Simulation summary

compound	symmetry	system	theory	plasma energy of the free electrons [eV]	experimental value
3R-tantalum(IV) sulfide	-	-	r²SCAN, from the optical spectrum	2.99	TaS2 (P63/mmc): plasma energy = 2.98 eV (roughly, in the basal plane, from the integrated optical conductivity, on a single crystal)
Rb11Ag3O5	R3m	-	r²SCAN+rVV10, from the optical spectrum	2.54	-
CoGa2	P4/mmm	-	r²SCAN, from the optical spectrum	5.91	-
MgTi5N6	C2/m	-	r²SCAN, from the optical spectrum	5.18	-
LiMg2SbP	P3m1	-	r²SCAN, from the optical spectrum	3.29	-
Y5Sn2Te5	I4/mmm	-	r²SCAN, from the optical spectrum	4.17	-
K3PdAu5	P-3m1	-	r²SCAN, from the optical spectrum	4.13	-
Li2Cu4GeSi	P4/mmm	-	r²SCAN, from the optical spectrum	7.49	-
Na3BaNiBi5	P4/nmm	-	r²SCAN, from the optical spectrum	6.00	-
MgAuAl	P4/nmm	-	r²SCAN, from the optical spectrum	6.54	-
LiMg4Cu4Ge4	P-42m	-	r²SCAN+rVV10, from the optical spectrum	5.11	-
rock-salt TaC	Fm-3m	-	r²SCAN+rVV10, from the optical spectrum	8.48	plasma energy = 7.9 eV (fit to optical phase data)
Y8CuP5S3	P63/mmc	-	r²SCAN, from the optical spectrum	3.56	-
SrLaNiO4	I4mm	wavelength: 555, thickness: 200	r²SCAN, from the optical spectrum	1.54	-
LiPo4Te3	Immm	-	r²SCAN, from the optical spectrum	8.37	-
Nb2BSe	P63/mmc	-	r²SCAN, from the optical spectrum	4.55	-